Calculations on trigonal scandium molybdenum carbide Sc15MoC8 [P3m1] with r2SCAN yield a computed band gap of 0.00 eV. Calculations on Ta2Ni3Si [P63/mmc] with r2SCAN yield a computed band gap of 0.00 eV. With HSE06, we obtain for rhombohedral zinc nickel oxide ZnNiO2 [R-3m] a computed band gap of 3.31 eV. Calculations on trigonal SrAlSiH [P3m1] with DD-RSH-CAM with spin-orbit coupling yield a computed band gap of 1.14 eV. When it is measured, the band gap is 0.63 eV (powder, optical absorption). With HSE06, we obtain for Ga2SiSe [I-42d] a computed band gap of 1.75 eV. With HSE06, we obtain for triclinic copper zinc indium sulfide CuZn3InS5 [P1] a computed band gap of 2.15 eV. Calculations on monoclinic Bi2(TeO3)3 [P2_1/c] with HSEsol yield a computed band gap of 4.06 eV. With r²SCAN+rVV10, we obtain for tetragonal Pr-Cu-Ga compound PrCuGa3 [I4mm] (remark: 4f levels left out) a computed band gap of 0.00 eV. With HSE06, we obtain for chalcopyrite zinc silicon phosphide [I-42d] a computed band gap of 2.00 eV. Experiment gives ZnSiP2 (I-42d) a band gap of 2.17 eV (chalcopyrite). Calculations on orthorhombic potassium triniobate [Cmcm] with HSE06 yield a computed band gap of 4.21 eV. Experimentally, it has an optical gap of 3.06 eV (solid-state synthesis, photocatalyst powder). With r²SCANh, we obtain for hexagonal zirconium gallium nitride Zr2GaN [P6_3/mmc] a computed band gap of 0.00 eV. Calculations on tetragonal TaZn8GaSi6Sb16 [I-4] (no spin) with HSEsol yield a computed band gap of 0.55 eV. With HSE06 with spin-orbit coupling, we obtain for orthorhombic barium cadmium antimonide Ba2CdSb2 [Cmc2_1] a computed band gap of 0.87 eV. Calculations on V9Fe3Ga4 [Pm] with r2SCAN yield a computed band gap of 0.00 eV. Calculations on monoclinic sodium lanthanum palladium oxide NaLaPdO3 [C2/m] with G0W0 with spin-orbit coupling yield a computed band gap of 2.19 eV. With r2SCAN, we obtain for tetragonal ordered ZnSe0.2S0.8 [I-4m2] a computed band gap of 2.42 eV. Calculations on tetragonal titanium nitride Ti4N5 [I4/m] with r²SCAN+rVV10 yield a computed band gap of 0.00 eV. With HSE06, we obtain for tetragonal copper magnesium tin selenide [I-42m] a computed band gap of 1.04 eV. With an optimally tuned hybrid with spin-orbit coupling, we obtain for BeCdSi2As4 [I-4] a computed band gap of 1.79 eV. With HSE06, we obtain for monoclinic KAgTeS3 [P2_1/c] a computed band gap of 2.73 eV. In experiments on KAgTeS3 (α), the band gap is 2.2 eV. Calculations on orthorhombic K2GeAs2 [Ibam] with HSE06 yield a computed band gap of 1.58 eV. Calculations on monoclinic indium hafnium sulfide In2HfS3 [P2_1/m] with HSE06 yield a computed band gap of 0.39 eV. With r²SCAN+rVV10, we obtain for orthorhombic calcium vanadium nitride Ca3VN3 [Cmcm] a computed band gap of 1.04 eV. With HSE06, we obtain for triclinic titanium vanadium oxide Ti15VO24 [P1] a computed band gap of 0.97 eV.